Computed values

| Compound | Space group | observed | Theory | Remark | Result |
|---|---|---|---|---|---|
| TaSi₅C₃Ge₃ | P3m1, trigonal | - | PET-OMAD-S (machine-learned potential) | - | lowest optical phonon at the zone centre (negative if imaginary) -37.76 cm⁻¹ |
| AlMnBa₂O₅ | Imma, orthorhombic | - | PBE+U | - | calculated gap between filled and empty bands at the mesh's k-points, which can be wider than the band gap (0 if under 0.1 eV) 0.00 eV |
| GeO₂ | P6₃/mmc, hexagonal | GeO2 (P42/mnm): volume = 9.23 Å³/atom (diffraction) | DFT-PBE | - | volume 22 Å³ per atom |
| Ga₂Zn₃Pt₃ | Pmm2, orthorhombic | - | PET-OMat-S (machine-learned potential) | without LO-TO splitting | top optical phonon 222 cm⁻¹ |